Calculated properties

β-Si3N4 [#176], -1.5% [0001] uniaxial strain | GFN1-xTB (tight binding) | mean electron mass 1.21 m_e; vs observed: Si3N4 (amorphous): electron mass 0.5 m_e (film, approximate value)
orthorhombic La2ScAl3O9 [#65] | PBE | volume 11 Å³/atom
monoclinic CsKGe2Br6 [#6], -1% [100] uniaxial strain | r2SCAN | lattice constant a 6.137 Å | lattice constant b 7.524 Å | lattice constant c 8.216 Å | density 3.636 g/cm³ | mean distance to the nearest neighbour 2.699 Å | shortest distance from Ge to its first shell of neighbours 2.479 Å
hexagonal Mn5Si3 [#193], (0001)-plane biaxial strain: +3% | PET-OMat-S (machine-learned potential) | energy relative to the unstrained cell 16.50 meV/atom | mean in-plane stress, positive in tension 5.874 GPa
hexagonal WS3 [#191] | SevenNet-0 (machine-learned potential) | energy of formation 0.0 eV/atom
cubic CoNiSi [#216] | PBE (remark: doubtful) | bulk modulus 152 GPa
tetragonal HfGeZr2S8 [#111] | PBE0@PBE | theoretical band gap 2.5 eV
orthorhombic GaAl2Sb3 [#44] | SevenNet-l3i5+D3(BJ) (machine-learned potential) | energy of formation -0.1 eV/atom
La4SbAs3 [Pm-3m] | AM05 (remark: doubtful: the k-mesh, or the interpolation on it, may be too coarse) | lowest optical phonon at the zone centre (negative if imaginary) -59.85 cm⁻¹
tetragonal Pb2ZrTiO6 [#99] | HSE06 (remark: doubtful: differences from other cells or methods may come from unequal k-meshes, smearings or other settings) | theoretical smallest direct gap 3.912 eV
orthorhombic Sr2ZrTiO6 [#38] | SevenNet-0+D3(BJ) (machine-learned potential) (remark: without LO-TO splitting) | top optical phonon 762 cm-1
ScAlB2N4 [Pm] | PBEsol | lattice constant a 4.428 Å | lattice constant b 2.870 Å | lattice constant c 5.355 Å | density 3.653 g/cm³ | mean distance to the nearest neighbour 1.652 Å
rutile FeF2 [P42/mnm] | PBEsol | theoretical band gap 0.2 eV
InAs, (110)-plane biaxial strain: +2.25% | SevenNet-l3i5 (machine-learned potential) | volume 31 Å³/atom; vs observed: unstrained InAs (F-43m): volume 27.79 Å³/atom (diffraction)
orthorhombic MgSiN2 [#33], (100)-plane biaxial strain: -1% | SevenNet-0+D3(BJ) (machine-learned potential) | volume 10 Å³/atom
trigonal TiCoNiSi6 [#156], at p = 7.5 GPa | PBE | lattice constant a 3.632 Å | lattice constant c 10.70 Å | density 4.539 g/cm³ | mean distance to the nearest neighbour 2.306 Å | shortest distance from Ti to its first shell of neighbours 2.562 Å | longest distance from Ti to its first shell of neighbours 2.793 Å
NbSeS [P-6m2] | optB86b-vdW (remark: doubtful: it includes the strain energy of another functional's geometry) | energy of formation -1.0 eV/atom
orthorhombic SnSiO4 [#65] | PBEsol | theoretical smallest direct gap 2.144 eV
MgCuBi [P4/nmm] | PBE+D4 (remark: doubtful: the cell isn't fully relaxed) | volume 21 Å³/atom
PdCo3GeSi3 [Pm] | SevenNet-l3i5 (machine-learned potential) | bulk modulus 159 GPa
Ga2AlPAs2 [I-4m2], +1% biaxial strain in the (001) plane | PBE | theoretical band gap 1.0 eV
rhombohedral Al2PAs [#160], ε_biax = +2% in the (0001) plane, all other strains zero | PBEsol | lowest optical phonon at the zone centre (negative if imaginary) 89.03 cm⁻¹ | mean electronic relative permittivity 9.069
orthorhombic PbTiO3 [#38] | LDA | volume 12 Å³/atom; vs observed: PbTiO3 (P4mm): volume 12.66 Å³/atom (90 K, diffraction)
KBiHf2Se6 [P4/mmm] | MACE-MPA-0 (machine-learned potential) (remark: without LO-TO splitting) | top optical phonon 238 cm-1
tetragonal LuTaO4 [#115] | WC (remark: doubtful: it includes the strain energy of another functional's geometry) | energy of formation -3.1 eV/atom
NiAs-type VP [#194] | PBE | energy of formation -0.8 eV/atom; vs observed: formation enthalpy -255.2 kJ/mol (298 K)
hexagonal LaPrZn6Si4 [#191] | PBEsol | volume 17 Å³/atom
zincblende SnGe, at p = 1.5 GPa | GFN1-xTB (tight binding) | volume 28 Å³/atom
orthorhombic CoNi2Ru [#65] | PBE | net moment 0.8 μB/atom
PbSnCl4 [R-3m] | PBEsol | mean electron mass 0.49 m_e
orthorhombic SbNbO4 [#65], at p = 12 GPa | PBEsol | lattice constant a 6.861 Å | lattice constant b 6.910 Å | lattice constant c 3.136 Å | density 6.224 g/cm³ | mean distance to the nearest neighbour 1.998 Å | shortest distance from Nb to its first shell of neighbours 1.922 Å; vs observed: SbNbO4 (stibiocolumbite, Pna21) at ambient pressure: density 5.68 g/cm³
W3MoO12 [Pmm2], -1.5% biaxial strain in the (001) plane | PBEsol | mean in-plane stress, positive in tension -6.596 GPa